Formula, Space group, Case, Functional, Remark, Top optical phonon [cm-1], expt.
La₄CuIn₃, Pmm2, +1% uniaxial strain along [010], PET-OMat-S (machine-learned potential), without LO-TO splitting, 151, -
MgHf₂Sn, P4/mmm, -, GGA-PBEsol, without LO-TO splitting, 267, -
SrAgBi, I4₁md, -, GGA-PBEsol, without LO-TO splitting, 154, -
ordered Cd₀.₂₅Hg₀.₂₅Zn₀.₅Se, Cm, "+2% uniaxial strain along [100], other dimensions held", PET-MAD-S 1.6+D3(BJ) (machine-learned potential), without LO-TO splitting, 208, -
AlHBr, Immm, -, r²SCAN, doubtful: it relaxed to a cell whose proportions differ from the given one's by over 8%; without LO-TO splitting, 4408, -
Pb₃Sn₂Se₄Te, R3m, -, GGA-PBEsol, without LO-TO splitting, 150, -
CuCd₂GaSe₄, I4̄, -1.2% biaxial strain in the (110) plane, SevenNet-l3i5 (machine-learned potential), without LO-TO splitting, 225, -
ZrRuTe, F4̄3m, "+2.4% uniaxial strain along [111], other dimensions held", PET-OMat-S (machine-learned potential), without LO-TO splitting, 198, -
Hf₂WN, Immm, -, GGA-PBEsol, without LO-TO splitting, 740, -
ScPtPdZn, I4̄m2, -, GGA-PBEsol, without LO-TO splitting, 263, -
RbBeCl₃, Cmc2₁, +0.8% uniaxial strain along [001], r²SCAN, without LO-TO splitting, 627, -
alpha-germanium monotelluride, R3m, +0.5% uniaxial strain along [1-100], MACE-MPA-0 (machine-learned potential), without LO-TO splitting, 140, "unstrained GeTe (rhombohedral ferroelectric, R3m): highest zone-centre phonon 127 cm⁻¹ (Raman scattering)"
RbCdGaBr₆, P312, -, r²SCAN, without LO-TO splitting, 197, -
Ca₂SF₂, P3̄m1, +4.5% shear strain between [0001] and [1-100], r²SCAN, without LO-TO splitting, 336, -
AuSH, P1̄, -, rev-vdW-DF2, without LO-TO splitting, 4158, -
Rb₂CdZrO₄, I4̄, -, GGA-PBEsol, without LO-TO splitting, 721, -